When rhombohedral Co2VSi3 in No. 160 is calculated with SevenNet-0 (machine-learned potential), the energy of formation is -0.45 eV/atom.
In the lab, ZrO2 (P42/nmc) shows a volume of 11.13 Å³/atom (diffraction). When ZrO2 in P42/nmc is calculated with WC, the volume is 11.2 Å³/atom.
When tetragonal Mg2OS in No. 122 is calculated with DFT (PBEsol) (remark: doubtful), the hole mass (harmonic mean over directions) is 2.660 m_e.
We ran HSE06 hybrid DFT on YFeIn in C2/m (at 4 GPa) (remark: doubtful: it relaxed to a cell whose proportions differ from the given one's by over 8%) and found that its theoretical band gap is 0.00 eV.